BaAlGaTe₄ (space group P-42m) by DFT-LDA → volume 32.6 Å³ per atom
scandium disilicide (space group Cmcm) by r2SCAN meta-GGA → mass density 3.327 g/cm³, avg. NN distance rNN 2.571 Å, lattice parameter along the a axis 3.740 Å, c-axis length 3.669 Å, ⟨d⟩ from the Sc site to its 10 NNs 2.818 Å
WNi4 (space group R-3m), on the lattice of WPd4 by DFT (PBEsol) (remark: without LO-TO splitting) → highest-frequency Γ mode without LO–TO splitting 134 cm⁻¹
ZnCN2 (space group I-42d) by r2SCAN meta-GGA → volume 13.1 Å³ per atom; vs experimental value: volume = 13.16 Å³/atom (293 K, diffraction)